Computed values

Compound, Space group, System, measured, Functional, Remark, Result
W₃Rh₅, #38, -, -, r2SCAN+SOC, -, E_form -0.18 eV/atom
BaCaCu4Si4N2, Cmmm, -, -, OFR2, -, E_form -0.51 eV/atom
CsKPdSi2, P-6m2, -, -, rev-vdW-DF2, -, incompressibility 20 GPa
Be₂PbZnTe₄, #156, -, -, SevenNet-0 (machine-learned potential), without LO-TO splitting, top zone-centre optical mode 420 cm^-1
NaMnCl3, R-3, -3% biaxial strain in the (11-20) plane, -, r²SCAN, -, highest spin moment of any atom 4.555 Bohr magnetons; energy relative to the unstrained structure 6.628 meV per atom; average in-plane stress (σ_xx + σ_yy)/2 (tensile > 0) -1.564 GPa
Pt₃Se₈, #148, -, -, r²SCAN, -, E_form -0.22 eV/atom
Rb₂H₂S, #15, -, -, PBEsol, -, softest optical mode frequency at q = 0 (negative if unstable) -116.9 cm^-1; mean electronic dielectric constant ε_∞ 3.489; zero-frequency electronic refractive index (directional average) 1.868
ordered Mg₀.₂Zn₀.₈O, #139, +0.75% biaxial strain in the (100) plane, "Mg0.2Zn0.8O (alloy, Fm-3m): smallest direct gap = 4.73 eV (film, abstract says band gap)", HSE06, -, computed smallest valence-to-conduction band gap at the same k-point 4.008 eV